Simulation summary

| Compound | Symmetry | System | Functional | Calculated energy band gap [eV] | expt. |
|---|---|---|---|---|---|
| CaSb2Zn2 | P-3m1, No. 164 | -0.5% biaxial strain in the (0001) plane | PBE | 0.00 | unstrained CaSb2Zn2 (P-3m1): band gap 0.26 eV (polycrystal, thermal gap from the Seebeck maximum) |
| ordered Ga0.5Sc0.5N | R-3m, No. 166 | - | PBEsol | 0.75 | - |